* Pb₂P₂S₇ [C2, #5]: PET-OMat-S (machine-learned potential) (remark: doubtful: it relaxed to a cell whose proportions differ from the given one's by over 8%) volume 28 Å³ per atom
* MgCu₃S₄ [P4mm, #99], at 4 GPa: PBE volume 17 Å³ per atom
* LiAgClBr [P4/mmm, #123]: MACE-MPA-0 (machine-learned potential) lowest optical phonon at the zone centre (negative if imaginary) -165.5 cm⁻¹
* ZnO (zinc(II) oxide): PBE volume 12 Å³ per atom; vs measured: volume 11.90 Å³/atom (298 K, diffraction)
* Zn₆SeTe₅ [P3m1, #156], -2% uniaxial strain along [1-100]: r2SCAN calculated band gap 1.1 eV
* CrVCN [P4/mmm, #123], on the lattice of CrTiCN: PBE magnetic moment 0.3 μB per atom
* cubic perovskite PbMoO₃: PBEsol density of states within about 0.2 eV of the Fermi level 0.424 states/eV per atom
* Ti₂PdNiSi₄ [Pm, #6], +1.2% uniaxial strain along [001]: r2SCAN density of states within about 0.2 eV of the Fermi level 0.409 states/eV per atom
* YInTaNbO₈ [P2, #3]: mBJ electron effective mass 2.28 electron masses
* HfTa₂Mo₃C₆ [Pm, #6]: PBEsol formation energy -0.4 eV per atom
* HfSiC₂ [P3m1, #156]: PBEsol lattice constant a 3.304 Å, lattice constant c 10.95 Å, density 7.398 g/cm³, mean distance to the nearest neighbour 1.971 Å
* CuAlO₂ (copper(I) aluminate) [R3m, #160], at 1.5 GPa: PBE lattice constant a 3.113 Å, lattice constant c 16.13 Å, density 4.507 g/cm³, mean distance to the nearest neighbour 1.833 Å, mean distance from the Al site to its 4 nearest neighbours 1.831 Å; vs measured: CuAlO2 (rhombohedral, R-3m) at ambient pressure: density 5.104 g/cm³ (X-ray)
* CdGeI4 [Pm]: vdW-DF-C09 calculated smallest direct gap 2.213 eV
* 2H-tin(IV) sulfide: r2SCAN+rVV10 volume 23 Å³ per atom
* Sn₃N₄ (tin(IV) nitride) [P31c, #159]: r2SCAN electron effective mass 0.12 electron masses
* TaMoCo₃Ni₃ [Pm, #6], -2.25% biaxial strain in the (001) plane, other dimensions held: PBEsol density of states within about 0.2 eV of the Fermi level 0.595 states/eV per atom, energy relative to the unstrained cell 25.94 meV/atom, mean in-plane stress, positive in tension -16.93 GPa
* ordered Li₃Cd₀.₅Zn₀.₅ [R3̄m, #166]: LDA volume 16 Å³ per atom
* Bi₂InGaO₆ [P6̄m2, #187]: PET-OMat-S (machine-learned potential) volume 15 Å³ per atom
* Cs₂FeF₄ [I4/mmm, #139]: PBE+U volume 20 Å³ per atom
* Zn₄GeSi₃N₈ [P4̄, #81], +1.6% biaxial strain in the (110) plane: LDA energy relative to the unstrained cell 7.054 meV/atom, mean in-plane stress, positive in tension 6.946 GPa
* wurtzite indium(III) phosphide: rSCAN lowest optical phonon at the zone centre (negative if imaginary) 65.53 cm⁻¹
* C14 TaCr₂, at 20 GPa: r2SCAN density of states within about 0.4 eV of the Fermi level 0.811 states/eV per atom
* cotunnite-type calcium difluoride: PBEsol volume 12 Å³ per atom; vs measured: CaF2 (Fm-3m): volume 13.59 Å³/atom (298 K, diffraction)
* BaClBr [P4/nmm, #129]: PBEsol mean electronic relative permittivity 3.450, long-wavelength refractive index (mean over directions) 1.857, birefringence (extraordinary less ordinary index) 0.021